Calculated properties

PET-OMAD-S (machine-learned potential) run on SnZrCl6 (space group R-3) (remark: without LO-TO splitting) finished: highest optical phonon frequency at Γ = 316 cm-1
DFT (PBEsol) run on zinc blende GaAs (space group F-43m, #216), strained +2.25% in shear between [001] and [110] (remark: without LO-TO splitting) finished: highest optical phonon frequency at Γ = 265 cm-1 [experiment: unstrained GaAs (F-43m): highest zone-centre phonon 269.1 cm⁻¹ (polycrystal, 295 K, micro-Raman)]
PET-MAD-S 1.6 (machine-learned potential) run on MgHgZnSe3 (space group P3m1, #156), ε_biax = -3% in the (11-20) plane, all other strains zero (remark: without LO-TO splitting) finished: highest optical phonon frequency at Γ = 324 cm-1
PET-OMat-S (machine-learned potential) run on LaMgGa2Al (space group I-4m2, #119) (remark: without LO-TO splitting) finished: highest optical phonon frequency at Γ = 271 cm-1
MACE-MPA-0 (machine-learned potential) run on MgYIr2Ga2 (space group P-3m1), +2% biaxial strain in the (0001) plane (remark: without LO-TO splitting) finished: highest optical phonon frequency at Γ = 270 cm-1
DFT (PBEsol) run on Ti2CoP (space group Amm2, #38) (remark: without LO-TO splitting) finished: highest optical phonon frequency at Γ = 403 cm-1
rVV10 run on Sc2C (space group P-3m1, #164) (remark: without LO-TO splitting) finished: highest optical phonon frequency at Γ = 450 cm-1
DFT (PBEsol) run on Ba2TaSnO6 (space group P4/mmm, #123), ε_[110] = +1.5%, uniaxial (remark: without LO-TO splitting) finished: highest optical phonon frequency at Γ = 661 cm-1
DFT (PBEsol) run on TiAu4 (space group I4/m, #87) (remark: without LO-TO splitting) finished: highest optical phonon frequency at Γ = 208 cm-1
DFT (PBEsol) run on K2Mg2SbBi (space group P4mm, #99) (remark: without LO-TO splitting) finished: highest optical phonon frequency at Γ = 257 cm-1
r2SCAN meta-GGA run on Sc2AuZnSi2 (space group P-6m2, #187) (remark: without LO-TO splitting) finished: highest optical phonon frequency at Γ = 360 cm-1
r2SCAN meta-GGA run on PbCdSn2Se4 (space group C2/m, #12), (010) plane strained biaxially by +1.5% (remark: without LO-TO splitting) finished: highest optical phonon frequency at Γ = 151 cm-1
r2SCAN meta-GGA run on Al2PSb (space group R3m, #160), under 3 GPa (remark: without LO-TO splitting) finished: highest optical phonon frequency at Γ = 456 cm-1
r2SCAN meta-GGA run on Ti4GaGe (space group P-6m2, #187) (remark: without LO-TO splitting) finished: highest optical phonon frequency at Γ = 313 cm-1
PET-OMAD-S (machine-learned potential) run on Al4N3P (space group P-43m, #215) (remark: without LO-TO splitting) finished: highest optical phonon frequency at Γ = 567 cm-1
PET-OMAD-S (machine-learned potential) run on Y2PdRh (space group P4/mmm, #123) (remark: without LO-TO splitting) finished: highest optical phonon frequency at Γ = 195 cm-1
HSE06 hybrid DFT run on KSnH (space group Ama2, #40) (remark: without LO-TO splitting) finished: highest optical phonon frequency at Γ = 1539 cm-1
DFT (PBEsol) run on Tl2CdZnF6 (space group P4/mmm), -1.2% biaxial strain in the (001) plane (remark: without LO-TO splitting) finished: highest optical phonon frequency at Γ = 519 cm-1
SevenNet-l3i5 (machine-learned potential) run on K2AuLiS2 (space group C2/m, #12) (remark: without LO-TO splitting) finished: highest optical phonon frequency at Γ = 574 cm-1
HSE06 hybrid DFT run on YZr3 (space group P4/mmm, #123) (remark: without LO-TO splitting) finished: highest optical phonon frequency at Γ = 182 cm-1
DFT-LDA run on Ca2BiBr (space group R-3m, #166), ε_[0001] = -1%, uniaxial (remark: without LO-TO splitting) finished: highest optical phonon frequency at Γ = 211 cm-1
HSE06 hybrid DFT run on LuScV2O8 (space group I-4m2, #119) (remark: without LO-TO splitting) finished: highest optical phonon frequency at Γ = 964 cm-1
rVV10 run on TeS2 (space group C2, #5), strained +6.75% in shear between [001] and [010] (remark: doubtful: it relaxed to a cell whose proportions differ from the given one's by over 8%; without LO-TO splitting) finished: highest optical phonon frequency at Γ = 360 cm-1
r2SCAN+D3(BJ) run on Rb2CaMgF6 (space group Fm-3m, #225) (remark: without LO-TO splitting) finished: highest optical phonon frequency at Γ = 488 cm-1